Benchmark for K2SmMoO4(PO4) (Ibca)

Volume
- calculated, DFT-r2SCAN: 16.41 Å³/atom
- measured: 16.41 Å³/atom (298 K, diffraction)